C4H8N2OS (P21/c): theory against experiment

### Volume
| source | value | notes |
|---|---|---|
| sX-LDA | 8.979 Å³/atom | calculated |
| LDA | 8.65 Å³/atom | calculated |
| HSE06+D3(BJ) | 9.754 Å³/atom | calculated |
| r2SCAN+D3(BJ) | 9.553 Å³/atom | calculated |
| rVV10 | 9.59 Å³/atom | calculated |
| r2SCAN+rVV10 | 9.49 Å³/atom | calculated |
| expt. | 10.29 Å³/atom | 298 K, diffraction |